Calculated properties

According to PET-OMat-S (machine-learned potential), Sn3Ge2Si [I-4m2] has a V/N of 29 Å³/atom.
According to MACE-MPA-0 (machine-learned potential), the (001) ordered In0.5Al0.5Se surface [C2/c] (9.8 Å film) has a surface energy σ of 0.4 J m-2.
According to HSE06 hybrid DFT, the (110) dipotassium peroxide surface [Cmce] (4.8 Å film) has a VBM depth below vacuum of 3.0 eV.
At the HSE06 hybrid DFT level, the (010) CoNiAs surface [Pnma] (7.0 Å film) shows a calculated energy gap of 0.0 eV.
According to HSEsol, a neutral palladium interstitial (Pd_i) in Ba6PdAg5 [C2/m] (36-atom cell) has an average DOS within approximately ±0.4 eV of the Fermi level of 0.643 states/eV per atom.
At the r2SCAN meta-GGA level, SrMgAg [P4/nmm] shows a lattice parameter a of 4.584 angstrom, a lattice parameter c of 8.141 angstrom, a mass density of 4.268 g/cm3, an average nearest-neighbor distance of 3.056 angstrom and a shortest interatomic distance of 2.878 angstrom.
At the r²SCAN+SOC level, neutral antisite gold on the scandium sublattice (Au_Sc) in BaScAuSe3 [P21/m] (24-atom cell, from the pure elements) (remark: doubtful: it includes the strain energy of another functional's geometry) shows an E_f of 6.1 eV.
At the r²SCAN+rVV10 level, neutral hydrogen in an interstitial position (H_i) in TaCrGaC [P-6m2] (32-atom cell, from the pure elements) (remark: doubtful: it includes the strain energy of another functional's geometry) shows an E_f of 0.4 eV.
At the HISS level, neutral antisite tellurium on the scandium sublattice (Te_Sc) (site 2 of 2) in Sc3Te4 [Cmmm] (28-atom cell) shows an average DOS within approximately ±0.4 eV of the Fermi level of 0.182 states/eV per atom.
According to MACE-MPA-0 (machine-learned potential), PdPt3Si8 [C2/m] has a shear sound speed (polycrystalline) of 2.767 km s⁻¹ and a Debye temperature (elastic) of 364.9 K.
According to HSE06 hybrid DFT, a silver-on-antimony substitution (Ag_Sb) (3-fold site) in Sb4Te3 [R-3m] (1 in 16) (remark: doubtful: it includes the strain energy of another functional's geometry) has a substitution energy E_sub of 1.2 eV.
According to DFT (PBEsol), orthorhombic perovskite NaCoF3 (remark: not the ground state) has a V/N of 12 Å³/atom. In experiments on it, the volume is 11.83 Å³/atom (293 K, diffraction).
According to DFT-LDA, a tungsten-on-niobium substitution (W_Nb) in NiNbP2 [P63/mmc] (1 in 8) has a substitution energy E_sub of 1.0 eV.
At the r2SCAN meta-GGA level, Ba2TiS3Se [Immm] shows a V/N of 27 Å³/atom.
At the HSE06 hybrid DFT level, a platinum-on-cadmium substitution (Pt_Cd) in cadmium silicon diphosphide [I-42d] (1 in 10) shows a lattice parameter a of 5.692 angstrom, a lattice parameter c of 10.31 angstrom, an average distance from the dopant site to its 4 nearest neighbors of 2.363 angstrom and a volume change per atom of -1.660 %.
At the SOGGA level, a neutral lanthanum interstitial (La_i) in La4PdNi [P4/mcc] (24-atom cell) shows an average DOS within approximately ±0.4 eV of the Fermi level of 1.121 states/eV per atom.
According to MACE-MPA-0 (machine-learned potential), Zr2Ti4VN7 [Imm2] has a Hill-averaged shear modulus GH of 124.3 GPa, a polycrystalline Young's modulus (Hill) of 319.2 GPa and a Voigt-Reuss-Hill Poisson ratio ν_VRH of 0.284.
According to PET-OMAD-S (machine-learned potential), LaZnAsN [P63mc] has a V/N of 20 Å³/atom.
At the DFT-LDA level, Cd5Hg3Se6Te2 [P1] shows a calculated E_LUMO − E_HOMO of 0.053 eV.
At the r2SCAN meta-GGA level, a bromine-on-tellurium substitution (Br_Te) in CdHg2Se2Te [Cm] (1 in 6) (remark: doubtful) shows a substitution energy E_sub of -0.3 eV.
According to HISS+SOC, a two-dimensional structure of NaTaBr6 [C2/m] (1 layer) (remark: doubtful) has an electron effective mass m* of 1.48 m₀.
At the r²SCAN+SOC level, Ge substituting for Ga in SrMgZnGa2 [I-4m2] (1 in 10) (remark: doubtful: it includes the strain energy of another functional's geometry) shows a substitution energy E_sub of -0.4 eV.
According to DFT (PBEsol), Mg3Lu3Ir2Au [P-62m] has an average DOS within approximately ±0.4 eV of the Fermi level of 0.561 states/eV per atom.
At the HSE06 hybrid DFT level, the (100) Sr2Sc2Bi2S surface [I4/mmm] (12.2 Å film) (remark: doubtful: it includes the strain energy of another functional's geometry) shows a surface energy σ of 0.6 J m-2.
At the DFT (PBEsol) level, Ca3Bi3As2PS3 [Cm] shows a formation energy of -0.9 eV/atom.
According to r2SCAN meta-GGA, CuGePSe [R3m] has a lattice parameter a of 3.847 angstrom, a lattice parameter c of 19.05 angstrom, a mass density of 5.023 g/cm3, an average nearest-neighbor distance of 2.279 angstrom and a shortest interatomic distance of 2.198 angstrom.
According to MGGAC, the (100) TaRuAu surface [I4mm] (13.2 Å film) has an E_vac − EF of 4.1 eV.
According to r2SCAN meta-GGA, the (110) chalcopyrite zinc tin nitride surface [I-42d] (8.4 Å film) has a surface energy σ of 1.7 J m-2.
According to WC, a thin film exposing the (101) face of Ag2In (about 8 Å thick ({610} on the underlying cubic axes), with Sn for the outermost In) has an E_vac − EF of 4.3 eV.
According to rSCAN, ordered Ge1.5Si1.5C [Pmm2] has an average DOS within approximately ±0.4 eV of the Fermi level of 0.044 states/eV per atom.
At the PET-OMAD-S (machine-learned potential) level, the (110) surface of B2 TiRu [Pm-3m] (8.6 Å film) shows a surface energy σ of 2.6 J m-2.
At the DFT (PBEsol) level, Ag9Cu [P4/mmm] (remark: without LO-TO splitting) shows an ω_max(Γ) of 199 cm-1.